Calculated properties

| Formula | Symmetry | System | Functional | Remark | Result | experiment |
|---|---|---|---|---|---|---|
| ordered CuTe$_{0.5}$Se$_{0.5}$ | P-6m2 | -2% equibiaxial strain in (0001) | GGA-PBE | - | lowest zone-center optical phonon frequency (negative if imaginary) 87.72 cm^-1 | - |
| Ta3NbO10 | P4mm | - | MACE-MPA-0 (machine-learned potential) | - | V/N 19.1 Å³ per atom | - |
| Al5B2As7 | R3m | - | GGA-PBEsol | - | calculated minimum direct band gap 0.352 eV | - |
| lead metatantalate | R3 | - | GGA-PBE | - | formation energy per atom -2.55 eV per atom | - |
| HfZrSi2O8 | Amm2 | - | r²SCAN | - | electron effective mass m* 0.42 m₀ | - |
| ordered GaSe$_{0.5}$S$_{0.5}$ | P-6m2 | -1.5% equibiaxial strain in (0001) | HSE06@PBE | - | calculated minimum direct band gap 2.232 eV | - |
| Cu$_2$NiSn | Pm | +3% [001]/[010] shear strain | rSCAN | - | calculated band-gap energy 0.00 eV | - |
| Sb2B3N5 | R3m | - | LAK | - | density of states within about 0.2 eV of the Fermi energy 0.262 states/eV per atom | - |
| TaReB$_4$ | P-6m2 | - | GGA-PBE | - | V/N 9.4 Å³ per atom | - |
| Hf$_2$ZrC$_3$ | Cmcm | - | SevenNet-l3i5 (machine-learned potential) | - | formation energy per atom -0.95 eV per atom | - |
| ordered BaZr$_{0.5}$Ti$_{0.5}$O$_3$ | P4/mmm | +2% equibiaxial strain in (110) | r²SCAN | - | relative change in the (110) interplanar spacing -1.151 % | - |
| CuTaS$_3$ | Pnma | - | GGA-PBEsol | - | calculated band-gap energy 0.33 eV | band gap 1.24 eV (photoluminescence) |
| MgRh | Pm-3m | at the lattice parameters of MgAg | SCAN | doubtful | density of states within about 0.2 eV of the Fermi energy 0.615 states/eV per atom | - |
| Cs$_2$CuCoF$_6$ | Fm-3m | - | GGA-PBEsol | - | density of states within about 0.2 eV of the Fermi energy 1.094 states/eV per atom; spin polarisation of the electronic states near the Fermi level -52.13 %; maximum site-projected spin moment 2.650 Bohr magnetons | - |
| NiPt | R-3m | - | GGA-PBE | - | density of states within about 0.2 eV of the Fermi energy 1.444 states/eV per atom; average Fermi velocity 3.348 10⁵ m/s; spin polarisation of the electronic states near the Fermi level -66.84 %; maximum site-projected spin moment 0.814 Bohr magnetons | Ni0.5Pt0.5 (alloy, Fm-3m): ordered moment 0.28 μB (for Ni, magnetic diffuse neutron scattering) |
| In5P3As2 | I-4m2 | - | GFN1-xTB (tight binding) | - | lowest zone-center optical phonon frequency (negative if imaginary) 30.35 cm^-1 | - |
| cubic barium metatitanate | Pm-3m | +5.4% [110]/[001] shear strain | GW (G0W0@LDA) | - | calculated minimum direct band gap 3.019 eV | unstrained BaTiO3 (Pm-3m): band gap 3.41 eV (thermal gap from high-temperature equilibrium conductivity (above 600 C), conductivity minimum vs PO2) |
| MgMn$_6$Sn$_6$ | P6/mmm | spin polarization neglected | revPBE | doubtful | density of states within about 0.4 eV of the Fermi energy 1.622 states/eV per atom | - |
| Mn$_6$PtNi$_5$ | P2/m | -1.2% equibiaxial strain in (010) | GGA-PBE | - | V/N 12.9 Å³ per atom | - |
| YVS$_6$ | - | two-dimensional (2D) nanosheet | GGA-PBEsol | not the ground state; doubtful | density of states within about 0.2 eV of the Fermi energy 0.300 states/eV per atom | - |
| SOD-magnesium monoxide | - | - | SevenNet-l3i5 (machine-learned potential) | - | V/N 15.0 Å³ per atom | MgO (Fm-3m): volume 9.44 Å³/atom (diffraction) |
| rock-salt rubidium bromide | - | +1.5% equibiaxial strain in (110) | MACE-MPA-0+D3(BJ) (machine-learned potential) | - | elastic strain energy 1.279 meV/atom; average of the two in-plane principal stresses (tension taken as positive) 0.341 GPa | - |
| W$_2$Ti$_2$C$_3$Si | P-3m1 | +1.2% [11-20]/[1-100] shear strain | PET-OMAD-S (machine-learned potential) | - | elastic strain energy 0.634 meV/atom; tangential stress 1.486 GPa | - |
| MgCdTe2 | R3m | +0.75% biaxial strain in the (0001) plane | GGA-PBEsol | doubtful | low-frequency dielectric constant 9.7 | - |